Computed values

Crystal & Symmetry & Case & Theory & Volume [Å³/atom] & measured \\
\hline
In₆NPSb₄ & Pmm2 & - & PBEsol & 28.9 & - \\
MgCd2HgTe4 & Pm & at 4 GPa & PBE0 & 32.1 & - \\
LaYCu₄ & F-43m & - & PBEsol & 17.0 & - \\
TaHfMoRh & P4mm & - & vdW-DF3-opt2 & 16.7 & - \\
Ti₃NbC₂N₂ & Cmmm & - & r²SCAN & 10.1 & - \\
Nb₃Mo₅ & P-4m2 & - & r²SCAN & 16.4 & - \\
Zn₃Al₂Se₆ & R3 & - & SevenNet-0 (machine-learned potential) & 24.7 & - \\
HfZr₃Pt₂ & P4mm & - & mBEEF & 19.4 & - \\
TiZrV₂N₄ & P3m1 & - & BEEF-vdW & 11.7 & - \\
Ba₄MgIn & P4/mmm & - & HISS & 49.8 & - \\
Hf₃ZrC₂N₂ & Pmm2 & - & MACE-MPA-0 (machine-learned potential) & 12.2 & - \\
Heusler ZrPd₂Al & - & (001) plane strained biaxially by +2% & HSE06 & 16.7 & - \\
RhMn & Pm-3m & - & MACE-MPA-0 (machine-learned potential) & 14.2 & volume 14.20 Å³/atom (diffraction) \\
Ba₃Mg₂Cu₂P₄ & P-3m1 & - & r²SCAN & 24.1 & - \\
ZrTiMoN₃ & P312 & - & SCAN & 10.7 & - \\
Sr₄BaO₅ & I4/mmm & - & r²SCAN & 18.1 & - \\